HISS run on monoclinic Tl2Hg3Se4 (space group No. 15), geometry optimized at the r²SCAN+rVV10 level finished: theoretical bandgap = 2.07 eV [lab value: optical gap = 1.57 eV (at an unstated temperature)]
G0W0@r2SCAN run on rhombohedral B4C, single point on the r2SCAN geometry finished: theoretical bandgap = 2.66 eV [lab value: band gap = 2.09 eV (boron carbide, exact stoichiometry not stated; later revised value)]
PBE0 run on pyrite-type OsS2 (space group No. 205), single point on the r2SCAN geometry finished: theoretical bandgap = 1.43 eV [lab value: optical gap = 2.0 eV (298 K)]
r2SCAN run on Na2Ga2GeS6 (space group Fdd2) finished: theoretical bandgap = 3.25 eV [lab value: band gap = 3.1 eV (orthorhombic)]
HSE06 run on monoclinic NaSbS2 (space group C2/c) finished: theoretical bandgap = 1.69 eV [lab value: band gap = 1.73 eV (monoclinic, powder, 300 K, UV-Vis diffuse reflectance)]
PBE run on orthorhombic Sb2Se3 finished: theoretical bandgap = 0.76 eV [lab value: band gap = 1.2 eV (orthorhombic)]
PBE0 run on double perovskite La2MgTiO6, single point on the r2SCAN geometry finished: theoretical bandgap = 5.70 eV
r2SCANh run on cubic YbB6 (space group No. 221) finished: theoretical bandgap = 0.00 eV [lab value: band gap = 0.3 eV (approximate, B 2p to Yb 5d)]
HSEsol run on Na2MnGe2Se6 (space group I4/mcm) finished: theoretical bandgap = 2.52 eV [lab value: optical gap = 1.93 eV (an indirect gap, at an unstated temperature, by UV-vis-NIR spectroscopy)]
CAM-B3LYP run on tetragonal Cs2Hg6S7 (space group No. 102), geometry optimized at the r²SCAN+rVV10 level finished: theoretical bandgap = 4.01 eV [lab value: band gap = 1.63 eV (tetragonal)]
revPBE run on stibiocolumbite (NbSbO4) finished: theoretical bandgap = 2.61 eV [lab value: band gap = 3.12 eV (powder)]
r2SCANh run on orthorhombic BaTm2CuO5 (space group No. 62) (remark: 4f levels left out) finished: theoretical bandgap = 3.01 eV